r²SCAN predicts that H2 Mo1 O6 Si1 [R-3, rhombohedral] has a mh* (harmonic average over directions) of 0.897 m_e.
PBE0@PBE predicts that Hf1 O4 Zr1 [P-4m2, tetragonal] has a calculated minimum vertical band gap of 7.095 eV.
HSEsol predicts that a sheet of InTe has an EA of 3.61 eV.
SevenNet-0 (machine-learned potential) gives SrPbSn2O6 [P4/mmm] a C44 of 70.30 GPa, a Hill-averaged Poisson ratio of 0.269, a polycrystalline longitudinal elastic wave velocity vl of 5.779 km s⁻¹, an aggregate shear-wave velocity VS of 3.249 km s⁻¹ and an elastic Debye temperature θD of 447.0 K.
GGA-PBEsol gives monoclinic Cu6Sn5 (-1% biaxial strain parallel to (001)) a density of states N(E) averaged over approximately EF ± 0.4 eV of 0.326 states/eV per atom, an E_strained − E_unstrained of 2.126 meV atom⁻¹ and a direction-averaged in-plane stress σip (positive for tension) of -1.778 GPa.
GGA-PBEsol gives purple plague (AuAl2) [Fm-3m] (+0.75% uniaxial strain along [001]) a density of states N(E) averaged over approximately EF ± 0.2 eV of 0.304 states/eV per atom, a mean carrier speed at the Fermi energy of 10.85 10⁵ m/s, an E_strained − E_unstrained of 0.244 meV atom⁻¹ and a tension-positive uniaxial stress of 0.567 GPa.
r²SCAN gives Al3 Rh1 [R-3m, rhombohedral] a formation enthalpy of -0.43 eV/atom.
WC predicts that K1 O6 Ti2 Y1 [P4/mmm, tetragonal] (remark: doubtful) has an electron effective mass m* of 0.55 m_e.
GGA-PBEsol predicts that BVSi2 [R3m] has a density of states N(E) averaged over approximately EF ± 0.2 eV of 0.448 states/eV per atom and a mean carrier speed at the Fermi energy of 4.665 10⁵ m/s.
GGA-PBEsol predicts that Re2Al [I4/mmm] has a formation enthalpy of -0.26 eV/atom.
MACE-MPA-0+D3(BJ) (machine-learned potential) gives Mo1 S3 Se1 W1 [P3m1, trigonal] (-1% biaxial strain parallel to (0001)) an E_strained − E_unstrained of 3.481 meV atom⁻¹ and a direction-averaged in-plane stress σip (positive for tension) of -3.091 GPa.
GGA-PBEsol predicts that zincblende ZnSe [F-43m, cubic] has a V/N of 22.4 A^3/atom. In the lab, it shows a volume of 22.76 Å³/atom (diffraction).